DFT results

[DFT (r2SCAN)] trigonal Ga2 O7 Si2 (space group P3̄1m, no. 162), spin polarisation off: mean atomic volume = 12 Å³ per atom
[r²SCAN+rVV10] monoclinic Bi1 Co2 Se5 Y1 (space group Cm, no. 8): mean atomic volume = 26 Å³ per atom
[r²SCAN+rVV10] monoclinic Ga1 N1 O4 Sn1 (space group Pc, no. 7): mean atomic volume = 12 Å³ per atom
[DFT (r2SCAN)] orthorhombic Rh2 Se4 Sr1 (space group Pca2₁, no. 29): mean atomic volume = 22 Å³ per atom
[r²SCAN+U+rVV10] triclinic Cu1 O10 Zn9 (space group P1, no. 1): mean atomic volume = 12 Å³ per atom
[DFT (r2SCAN)] tetragonal F8 Hf1 Pb1 (space group I4̄m2, no. 119): mean atomic volume = 13 Å³ per atom
[DFT (r2SCAN)] monoclinic As2 C1 Ca5 (space group C2/m, no. 12): mean atomic volume = 26 Å³ per atom
[DFT (r2SCAN)] CaTcO3 (space group Pnma): mean atomic volume = 12 Å³ per atom; vs expt.: volume 11.56 Å³/atom (293 K, diffraction)
[B3LYP] orthorhombic Al1 Ca3 O12 Tb1 Ti3 (space group Ibca, no. 73): mean atomic volume = 13 Å³ per atom
[DFT (r2SCAN)] PuCuHg (space group P63/mmc): mean atomic volume = 20 Å³ per atom
[DFT (r2SCAN)] orthorhombic Be3 N4 W1 (space group Pmn2₁, no. 31): mean atomic volume = 9 Å³ per atom
[DFT (r2SCAN)] triclinic Al2 Lu1 O12 Sr2 Ti2 Y1 (space group P1, no. 1): mean atomic volume = 11 Å³ per atom
[DFT (PBEsol)] orthorhombic Ca1 Co2 La1 Ru2 (space group Imm2, no. 44): mean atomic volume = 17 Å³ per atom
[r²SCAN+rVV10] monoclinic F4 N2 Ni1 O2 (space group C2/m, no. 12): mean atomic volume = 11 Å³ per atom
[DFT (r2SCAN)] orthorhombic Mg2 O3 Sr1 (space group Pmm2, no. 25): mean atomic volume = 13 Å³ per atom
[r²SCAN+rVV10] cubic Ba1 Fe2 Hg3 O12 Os2 (space group Pn3̄, no. 201): mean atomic volume = 12 Å³ per atom